Computed values

NdP₅ (P2₁/m), (001) surface plane, 5.2 Å film by PBEsol+SOC -> largest spin moment on one atom 2.963 μB, largest orbital moment on one atom, in size 2.021 μB
MnCs₂Se₂ (Ibam) by AK13 (remark: not the ground state) -> largest spin moment on one atom 4.472 μB
Ca2Mn3O8 (C2/m) by r2SCAN+rVV10 (remark: not the ground state) -> largest spin moment on one atom 2.656 μB; vs experiment: ordered moment 2.5 μB (for Mn, give or take 0.2, the larger of two Mn sites' moments, at 4 K, by neutron diffraction, on a powder)
MnBr2 (P63mc) by rev-vdW-DF2 -> largest spin moment on one atom 4.404 μB, magnetocrystalline anisotropy (positive for an easy axis) 0.016 meV/atom, magnetocrystalline anisotropy per volume (positive for an easy axis) 0.099 MJ/m³, orbital moment of the most magnetic element 0.011 μB; vs experiment: MnBr2 (trigonal, P-3m1): ordered moment 5 μB (for Mn, 1.35 K)
indium germanate (Fd3̄m), Re on the Ge site (Re_Ge), 1 in 8 by hybrid DFT (HSE06) (remark: doubtful: differences from other cells or methods may come from unequal k-meshes, smearings or other settings) -> largest spin moment on one atom 1.703 μB
VZrO₄ (C2/m) by TM -> largest spin moment on one atom 0.952 μB
CsMnInCl6 (P312), (11-20) surface, 9.8 Å film by hybrid DFT (HSE06) -> largest spin moment on one atom 4.620 μB
FeYF₆ (Fm3̄m), (001) surface plane, 8.2 Å film by DFT (PBEsol) -> largest spin moment on one atom 3.885 μB
H4CuBO4Cl (P4/n) by r2SCAN+D3(BJ) -> largest spin moment on one atom 0.750 μB
2H-gallium arsenide, Pd on the Ga site (Pd_Ga), 1 in 18 by DFT (r2SCAN) -> largest spin moment on one atom 0.264 μB
SnH2F2 (P21), Ga substituting for Sn, 1 in 6 by optPBE-vdW (remark: doubtful: differences from other cells or methods may come from unequal k-meshes, smearings or other settings) -> largest spin moment on one atom 0.421 μB
rocksalt magnesium selenide, Si on the Se site (Si_Se), 1 in 27 by DFT (r2SCAN) (remark: doubtful) -> largest spin moment on one atom 0.804 μB
CuAgF₆ (R3̄), (112̄0) surface plane, 7.9 Å film by DFT (r2SCAN) -> largest spin moment on one atom 0.036 μB
yttrium nickelate (R3̄c) by hybrid DFT (HSE06) -> largest spin moment on one atom 1.175 μB; vs experiment: YNiO3 (phase not stated): ordered moment 1.4 μB (for Ni, Ni2+ site, expanded octahedra, neutron diffraction)
Al₄GeSiO₁₀ (Amm2), neutral Al vacancy (V_Al) (site 1 of 2), 48-atom cell by DFT (PBEsol) -> largest spin moment on one atom 0.428 μB
HfMnF₆ (R3̄) by DFT (r2SCAN) -> largest spin moment on one atom 4.447 μB
Al₆GaPAs₆ (R3m), neutral As vacancy (V_As) (site 2 of 6), 42-atom cell by DFT (r2SCAN) -> largest spin moment on one atom 0.113 μB
LiMnO2 (Fddd), Pb substituting for Li, 1 in 8 by DFT (r2SCAN) (remark: doubtful: two programs disagree under PBEsol) -> largest spin moment on one atom 4.333 μB
Ba2HoTaO6 (Fm-3m) by DFT (PBEsol) -> largest spin moment on one atom 3.837 μB
MnMgRbCsF₆ (Pmmm) by RS-DDH -> largest spin moment on one atom 4.667 μB
NiRb₃O₂, (100)-oriented film, about 9 Å thick by hybrid DFT (HSE06) -> largest spin moment on one atom 0.934 μB
WV2O6 (P42/mnm), (001) surface, 4.3 Å film by hybrid DFT (HSE06) -> largest spin moment on one atom 1.530 μB
ErNaCl₄ (P2/c), (001) surface plane, 6.8 Å film by DFT (PBEsol) -> largest spin moment on one atom 2.815 μB
Ba₄P₂S (I4₁/amd), neutral Ba vacancy (V_Ba), 28-atom cell by MVS (remark: doubtful: differences from other cells or methods may come from unequal k-meshes, smearings or other settings) -> largest spin moment on one atom 0.297 μB
FeSrO₆I (P312) by DFT (PBEsol) (remark: not the ground state) -> largest spin moment on one atom 3.889 μB
In8Al15GeP24 (R3) by rev-vdW-DF2 (remark: doubtful) -> largest spin moment on one atom 0.034 μB
copper niobate, (100)-oriented film, about 11 Å thick (on the ordered crystal's own axes) by hybrid DFT (HSE06) (remark: not the ground state) -> largest spin moment on one atom 0.762 μB
RuCuBr₆ (C2/m), two-dimensional crystal, 2 layers by mBEEF -> largest spin moment on one atom 1.378 μB
Hg₅SSeTe₃ (Cm), neutral Hg vacancy (V_Hg) (next to 4 Te), 30-atom cell by optPBE-vdW -> largest spin moment on one atom 0.006 μB
Cs12Pt6CP11 (P1) by WC -> largest spin moment on one atom 0.262 μB
1T-vanadium disulfide, Sn on the vanadium site (Sn_V), 1 in 9 by HISS -> largest spin moment on one atom 1.995 μB
Sr2CuGe2O7 (P-421m), (100) surface, 12.4 Å film by r2SCAN+D3(BJ) -> largest spin moment on one atom 0.652 μB